Calculated properties

crystal	symmetry	system	method	remark	result	measured
cubic caesium cadmium chloride	Pm-3m, cubic	-	DFT-PBEsol	doubtful	directionally averaged hole effective mass (harmonic mean) 0.560 m0	-
ε-tantalum mononitride	P-62m, hexagonal	-	optB86b-vdW	-	cell volume per atom 11.4 Å³/atom	volume 11.34 Å³/atom (diffraction)
monoclinic K2Al2P2S	C2/m, monoclinic	-	DFT-PBEsol	-	softest optical mode frequency at q = 0 (negative if unstable) 61.08 cm⁻¹; mean clamped-ion dielectric constant 5.723; mean phonon thermal conductivity κph at a temperature of 300 K 2.053 W/(m K); mean phonon thermal conductivity κph at 300 K, excluding phonon-isotope scattering 2.057 W/(m K); long-wavelength index of refraction (isotropic average) 2.392	-
tetragonal Fe3Co4Ge	P4/mmm, tetragonal	at a pressure of 2 GPa	PBEsol+SOC	-	average DOS within approximately ±0.2 eV of the Fermi level 0.782 states/eV per atom; largest local magnetic moment (spin contribution) 2.797 Bohr magnetons; maximum absolute m_orb over all atomic sites 0.073 Bohr magnetons	-
trigonal CsSrInI6	P312, trigonal	-	r2SCAN+D3(BJ)	doubtful	directionally averaged hole effective mass (harmonic mean) 6.354 m0	-
orthorhombic Ir5Al3	Cmmm, orthorhombic	-	WC	-	average DOS within approximately ±0.2 eV of the Fermi level 0.756 states/eV per atom	-
tetragonal LaMn2Ga2	I4/mmm, tetragonal	-	DFT-r2SCAN	not the ground state; without LO-TO splitting	highest-frequency Γ mode without LO–TO splitting 208 cm⁻¹	-
rhombohedral Na2Li2SrP2	R-3m, rhombohedral	-	DFT-HSE06	-	CBM effective mass 0.40 m0	-
orthorhombic WRh	Pmma, orthorhombic	+2.4% equibiaxial strain in (010)	DFT-PBEsol	-	softest optical mode frequency at q = 0 (negative if unstable) 76.13 cm⁻¹	-
tetragonal BSi2As	I-42d, tetragonal	at a pressure of 3 GPa	DFT-r2SCAN	-	computed Eg^dir 0.221 eV	-
orthorhombic CoGe (cobalt monogermanide)	Pnma, orthorhombic	-3% (010) biaxial strain, out-of-plane dimension fixed	DFT-r2SCAN	-	average DOS within approximately ±0.2 eV of the Fermi level 0.731 states/eV per atom; strain-induced change in total energy 32.89 meV atom⁻¹; mean in-plane stress σ∥ (positive = tensile) -14.65 GPa	-
cubic Ni4AlGe3	Im-3m, cubic	-	DFT-HSE06	-	bulk elastic modulus 159 GPa	-